Simulation summary

| Crystal | Symmetry | System | Theory | Remark | Result | measured |
|---|---|---|---|---|---|---|
| GeSi8C | Imm2 | - | LAK | doubtful: it includes the strain energy of another functional's geometry | energy of formation 0.21 eV/atom | - |
| Nb₂C | #164 | - | GGA-PBEsol | - | resistivity times mean free path, ρλ (in the basal plane) 19.48 10⁻¹⁶ Ω m²; resistivity times mean free path, ρλ (along c) 19.73 10⁻¹⁶ Ω m² | - |
| BiSbS₃ | #5 | biaxially strained by +3% in the (001) plane, cell otherwise fixed | r2SCAN+D4 | doubtful: the k-points may have missed a band edge, or a crossing of bands | mean electron mass 0.59 m_e | - |
| Zr₂TiO₆ | #71 | - | GGA-PBEsol | - | lattice constant a 3.542 Å; lattice constant b 4.980 Å; lattice constant c 10.50 Å; density 5.854 g/cm³; mean distance to the nearest neighbour 2.116 Å | - |
| rhombohedral LaAlO3 | R-3c | +1% biaxial strain in the (0001) plane | r2SCAN0 | - | computed band gap 6.72 eV | unstrained LaAlO3 (perovskite, R-3c): band gap 5.6 eV |
| Al₂RuFeO₆ | #146 | - | WC | - | largest spin moment on one atom 3.329 μB | - |
| C15 HfZn₂ | - | - | SevenNet-l3i5 (machine-learned potential) | - | volume 16.6 Å³/atom | volume 16.34 Å³/atom (diffraction) |
| BiSbSe₃ | - | isolated sheet, in-plane strain: +1%, biaxial | GGA-PBEsol | - | ionization energy 5.68 eV | - |
| Ba2ZrTiO6 | P4/mmm | - | SevenNet-0 (machine-learned potential) | - | volume 14.3 Å³/atom | - |
| MnFeCo | #107 | ε_[100] = +2%, uniaxial | GGA-PBEsol | - | density of states within about 0.2 eV of the Fermi level 1.136 states/eV per atom; mean Fermi velocity 2.695 10⁵ m/s; largest spin moment on one atom 2.377 μB; energy relative to the unstrained cell 1.932 meV/atom; uniaxial stress, positive in tension 2.860 GPa | - |
| WO₃ | #221 | - | r²SCAN | - | volume 13.7 Å³/atom | WO3 (P21/c): volume 13.24 Å³/atom (diffraction) |
| MnFe | #129 | -1.5% isotropic strain within the (001) plane | MEAM (force field) | - | volume 11.9 Å³/atom | - |
| CuAu-ordered GaAlN₂ | - | - | r²SCAN | - | volume 10.9 Å³/atom | - |
| ZrNb₃C₂N₂ | #164 | ordering with P3̄m1 symmetry, 25% of pairs unlike | SevenNet-l3i5 (machine-learned potential) | - | bulk modulus 286 GPa | - |
| Ge₅Si₃ | #8 | [010] axis strained by -3%, remaining dimensions unchanged | SevenNet-0 (machine-learned potential) | - | energy relative to the unstrained cell 6.653 meV/atom; uniaxial stress, positive in tension -3.289 GPa | - |
| ZrWO₅ | #107 | - | GGA-PBE | - | volume 19.8 Å³/atom | - |